formula & space group & case & lab value & functional & remark & result \\
\hline
BS & P63mc & - & - & DFT (LDA) & - & ΔE$_f$ 0.3 eV per atom \\
YIn2Ga2N5 & Immm & on the lattice of ScIn2Ga2N5 & - & DFT-HSE06 & - & calculated smallest direct gap 2.100 eV \\
calcium copper chloride CaCuCl$_4$ & I4/mcm, No. 140 & - & - & DFT-r2SCAN & - & calculated bandgap energy 0.6 eV \\
Au-Cu compound Au$_5$Cu$_3$ & I4mm, No. 107 & external pressure of 8 GPa & - & r²SCAN+SOC & - & density of states within about 0.2 eV of the Fermi energy 0.265 states/eV per atom \\
ordered Sn$_{0.5}$Ge$_{0.5}$ & Pmma, No. 51 & - & - & BLYP & - & calculated bandgap energy 0.0 eV \\
Mg-Gd-Ag compound Mg$_2$GdAg & I4/mmm, No. 139 & external pressure of 4.5 GPa & - & PBEsol+U & - & density of states within about 0.4 eV of the Fermi energy 0.434 states/eV per atom; highest spin moment of any atom 7.051 Bohr magnetons \\
silver tin selenide AgSn$_2$Se$_3$ & Immm, No. 71 & ε$_{biax}$ = -1% in the (001) plane & - & DFT-PBEsol & - & atomic volume 23 A^3/atom \\
CaCo2AsP & I4mm & - & - & DFT-HSE06 & doubtful & atomic volume 15 A^3/atom \\
strontium iron bismuth oxide SrFeBi$_2$O$_6$ & R3, No. 146 & ++− spin pattern & - & AM05 & - & highest spin moment of any atom 3.530 Bohr magnetons; relative energy ΔE (FM start = 0) 5.131 meV per Fe atom \\
SnSi3O8 & Immm & -1.5% uniaxial strain along [100] & - & DFT-r2SCAN & - & longest Si–neighbour distance in the first coordination sphere 1.979 Å; strain averaged over the two transverse directions 0.489 % \\
B2 CoGa & Pm-3m, No. 221 & ε$_{biax}$ = +0.75% in the (111) plane & - & DFT-r2SCAN & - & density of states within about 0.2 eV of the Fermi energy 0.632 states/eV per atom; Fermi velocity averaged over the Fermi surface 2.603 10⁵ m/s; elastic strain energy 1.604 meV atom⁻¹; mean in-plane stress (negative in compression) 2.929 GPa \\
Hf$_3$B$_2$N & P-3m1, No. 164 & [0001] axis strained by +2.4%, remaining dimensions unchanged & - & DFT-HSE06 & - & density of states within about 0.2 eV of the Fermi energy 0.263 states/eV per atom; elastic strain energy 8.152 meV atom⁻¹; axial stress under uniaxial loading (tensile positive) 8.058 GPa \\
Rh3Ru5 & P2/m & at 4 GPa & - & DFT-r2SCAN & - & calculated bandgap energy 0.0 eV \\
Ta5Nb4 & Fmmm & - & - & r²SCAN+SOC & - & density of states within about 0.2 eV of the Fermi energy 1.277 states/eV per atom \\
sulphur & P-1, No. 2 & external pressure of 0.5 GPa & - & PBEsol+D3 & - & orientationally averaged effective hole mass (harmonic average) 2.441 m_0 \\
Ta-V-Fe compound Ta$_4$VFe$_5$ & P4/mmm, No. 123 & - & - & WC & doubtful & net magnetization 0.5 μ_B/atom \\
Sc3Pd2Ag & P4/mmm & - & - & MACE-MPA-0 (machine-learned potential) & - & ΔE$_f$ -0.7 eV per atom \\
potassium barium mercury antimonide KBaHgSb & P4$_2$/mmc, No. 131 & - & - & DFT-HSE06 & - & median energy of optical excitations 2.199 eV \\
ordered In$_{0.5}$Ga$_{0.5}$BN$_2$ & P3m1, No. 156 & - & - & GW (G0W0@r²SCAN) & - & absorption edge at α = 10 μm⁻¹ 4.132 eV; reflectance at 589 nm 18.75 %; 589 nm refractive index 2.511; optical extinction coefficient at a wavelength of 589 nm 0.185; 193 nm refractive index 2.597; optical extinction coefficient at a wavelength of 193 nm 0.597 \\
ordered Al$_{0.5}$Ga$_{0.5}$ & Cmcm, No. 63 & - & - & SG4 & doubtful & density of states within about 0.2 eV of the Fermi energy 0.527 states/eV per atom; Fermi velocity averaged over the Fermi surface 10.58 10⁵ m/s \\
potassium lithium iridium hydride KLi$_2$IrH$_6$ & P-3m1, No. 164 & - & - & DSH & - & calculated smallest direct gap 5.250 eV \\
ordered Cs$_3$OCl$_{0.5}$Br$_{0.5}$ & Cmmm, No. 65 & - & - & DFT-PBEsol & - & orientationally averaged effective hole mass (harmonic average) 1.139 m_0 \\
ordered Cd$_{0.25}$Mg$_{0.75}$S$_{0.625}$Te$_{0.375}$ & P3m1, No. 156 & - & - & PET-MAD-S 1.6 (machine-learned potential) & - & G$_H$ 17.24 GPa; VRH Young's modulus 46.19 GPa; C11 72.36 GPa; C12 38.04 GPa; C13 32.13 GPa; C33 82.11 GPa \\
La-Ru-Ni compound La$_4$RuNi$_3$ & Pmm2, No. 25 & - & - & DFT-r2SCAN & doubtful: it relaxed to a cell whose proportions differ from the given one's by over 8% & ΔE$_f$ -0.3 eV per atom \\
SrSc2S4 & I422 & - & SrSc2S4 (Pnma): volume 21.44 Å³/atom (diffraction) & DFT-r2SCAN & - & atomic volume 26 A^3/atom \\
Ga$_3$Se$_2$S & P3m1, No. 156 & ε$_{biax}$ = +1.5% in the (0001) plane & - & MS2 & - & electron effective mass m* 0.21 m_0 \\
Ga5AlN3As3 & P3m1 & +2.4% biaxial strain in the (0001) plane, other dimensions held & - & DFT-PBEsol & - & calculated bandgap energy 0.0 eV \\
W2Fe6SiGe3 & I4mm & +1.2% biaxial strain in the (001) plane & - & DFT-r2SCAN & - & atomic volume 12 A^3/atom \\
cesium cadmium scandium chloride Cs$_4$CdSc$_2$Cl$_{12}$ & R-3m, No. 166 & under +3.38% shear between [11-20] and [1-100] & - & DFT-PBEsol & doubtful & orientationally averaged effective hole mass (harmonic average) 1.643 m_0 \\
MgSiAsP & C2, No. 5 & I212121 configuration & - & evGW@r²SCAN & - & calculated bandgap energy 1.9 eV \\
indium zirconium nitride InZrN$_2$ & P4/mmm, No. 123 & cell parameters taken from YZrN$_2$ & - & DFT-r2SCAN & - & Debye temperature from elastic constants 442.3 K \\
Cs$_2$GeCl$_5$Br & I4mm, No. 107 & - & - & DFT-r2SCAN & - & bulk modulus B$_0$ 12 GPa \\